Crystal	Symmetry	Case	Method	Remark	Result	observed
Pt2NiPdSi2	No. 115	1/1 SL	WC	-	mean atomic volume 14.7 A^3/atom	-
fcc iridium	No. 225	-	vdW-DF	-	mean atomic volume 15.1 A^3/atom	volume = 14.15 Å³/atom (diffraction)
ScHgInC2	No. 115	-	r2SCAN	doubtful: it includes the strain energy of another functional's geometry	formation enthalpy 0.80 eV atom⁻¹	-
ZnCdSeTe	P3m1	4 + 4 superlattice	PET-OMat-S (machine-learned potential)	-	mean atomic volume 29.8 A^3/atom	-
Cu2InSb	Pmn21	-	PBEsol	-	mean atomic volume 18.1 A^3/atom	-
ordered PdSi0.5Ge0.5	No. 14	2/2 SL	optB88-vdW	doubtful: it includes the strain energy of another functional's geometry	formation enthalpy -0.44 eV atom⁻¹	-
AlInGa2Sb4	No. 156	2/2 SL	PBEsol	-	calculated E_gap 0.00 eV	-
Ga2AlInN2As2	P3m1	2 + 2 superlattice	PBE	-	formation enthalpy 0.00 eV atom⁻¹	-
ordered In0.5Ga0.5S	-	sheet, 2L, θ = 0°, S-over-hollow registry	HSE06@PBE	doubtful	EA 3.94 eV	-
vanadium(IV) sulfide	-	sheet, bilayer, one layer rotated by 180°, S directly above S	LDA	-	density of states within about 0.2 eV of the Fermi energy 0.689 states/eV per atom	-
Pd2PbGe	No. 31	-	LDA	-	density of states within about 0.4 eV of the Fermi energy 0.312 states/eV per atom	-
HfZrNb2N4	No. 26	2/2 SL	PET-OMat-S (machine-learned potential)	-	K_0 280 GPa	-
tungsten(IV) telluride	-	sheet	rev-vdW-DF2	-	EA 3.82 eV	-
BaCaZr2O6	Amm2	-	MACE-MPA-0 (machine-learned potential)	-	mean atomic volume 15.1 A^3/atom	-
Zn4TeSSe2	No. 156	2/2 SL	r2SCAN	-	calculated E_gap 0.90 eV	-
Ti2AgCu	No. 99	-	PBE	-	mean atomic volume 15.8 A^3/atom	-